DFT results

r2SCAN meta-GGA predicts that the (010) surface of Fe3Al2 in Fdd2 (6.1 Å film) (remark: doubtful: the cells may differ in a second way, such as a distortion that only some of them made, so their differences needn't come from the stated change) has a net moment of 1.5 μB per atom.
DFT (PBEsol) predicts that CoPt2Ni4 in C2/m has a net moment of 0.7 μB per atom.
r2SCAN meta-GGA predicts that monoclinic Co3Pt2Ni4 intermetallic in C2/m has a net moment of 1.0 μB per atom.
HISS gives HfTiMo2W2O18 in I4mm (remark: doubtful) a net moment of 0.2 μB per atom.
DFT (PBEsol) gives a (010) film of Mn3Fe2Co (about 8 Å thick (on the ordered crystal's own axes), with Pt for the outermost Mn) (remark: doubtful: the cells may be in different spin or electronic states, so their differences needn't come from the stated change) a net moment of 1.4 μB per atom.
HSEsol gives the (100) surface plane of orthorhombic As1 Co2 La1 N1 in Cmcm (film thickness 7.5 Å) a net moment of 0.8 μB per atom.
rev-vdW-DF2 gives an atomically thin sheet of tetragonal I1 O1 Pu1 in P4/nmm (2 ML) a net moment of 1.7 μB per atom.
optB88-vdW predicts that orthorhombic Lu1 Mn2 Ru2 Sc1 Si4 in C222 has a net moment of 0.5 μB per atom.
r2SCAN meta-GGA gives the (010) surface plane of orthorhombic CrCo5 intermetallic in Amm2 (film thickness 4.9 Å) (remark: doubtful) a net moment of 1.5 μB per atom.
In the lab, V4GaSe8 (rhombohedral distorted lacunar spinel, R3m) shows a saturation moment per atom of 0.06538 μB (1.8 K, SQUID magnetometry). HSE06 hybrid DFT predicts that lacunar spinel V4GaSe8 in F-43m has a net moment of 0.4 μB per atom.
HSE06 hybrid DFT predicts that the (010) surface plane of wolframite-type NiWO4 (film thickness 11.2 Å) (remark: not the ground state) has a net moment of 0.3 μB per atom.
DFT (PBEsol) gives orthorhombic Mn1 O14 Sn2 Sr6 Ti1 in Amm2 a net moment of 0.1 μB per atom.
DFT (PBEsol) gives cubic LaU3As4 (lanthanum uranium arsenide) in Pm-3m a net moment of 0.9 μB per atom.
DFT (PBEsol) predicts that the (010) surface plane of orthorhombic TaNbMnB4 (tantalum niobium manganese boride) in Imm2 (film thickness 6.4 Å) has a net moment of 0.3 μB per atom.
HSE06 hybrid DFT gives triclinic CsVS3 (cesium vanadium sulfide) in P-1 a net moment of 0.2 μB per atom.
r²SCAN+rVV10 gives the (11-20) surface plane of rhombohedral PdNiF6 (palladium nickel fluoride) in R-3 (film thickness 9.8 Å) a net moment of 0.2 μB per atom.
r²SCAN-L predicts that tetragonal CoAu8 intermetallic in I4/mmm (remark: not the ground state) has a net moment of 0.2 μB per atom.
WC gives Fe2PdB2 in P4/mbm a net moment of 0.8 μB per atom.
optPBE-vdW gives the (110) surface plane of cubic Fr2NaFeCl6 (francium sodium iron chloride) in Fm-3m (film thickness 7.3 Å) a net moment of 0.5 μB per atom.
GAM predicts that DyPd2In in Fm-3m has a net moment of 1.2 μB per atom.
DFT-LDA predicts that tetragonal TiPd2Zn3 intermetallic in P4mm has a net moment of 0.0 μB per atom.
HSE06 hybrid DFT predicts that an atomically thin sheet of monoclinic V2CdCl6 (vanadium cadmium chloride) in C2/m (1-layer slab) (remark: not the ground state) has a net moment of 0.7 μB per atom.
mBEEF gives the (001) surface plane of cubic As1 Cr1 Se1 in P2_13 (film thickness 12.1 Å) a net moment of 1.0 μB per atom.
HSE06 hybrid DFT predicts that the (110) surface plane of tetragonal Mn2AlSi (manganese aluminum silicide) in P4/mmm (film thickness 8.1 Å) has a net moment of 1.7 μB per atom.